AuCu3-type LaSn$_{3}$, +0.75% [001] uniaxial strain / DFT-PBEsol / V/N 27 Å³/atom; vs observed: unstrained LaSn3 (Pm-3m): volume = 27.34 Å³/atom (diffraction)
TiTa in Cmmm / PET-OMat-S (machine-learned potential) / V/N 18 Å³/atom
HfZr$_{2}$SnO$_{8}$ in Amm2 / DFT-PBEsol / V/N 11 Å³/atom
Cs$_{2}$BaTiS$_{4}$ in P-3m1 / RPBE / V/N 32 Å³/atom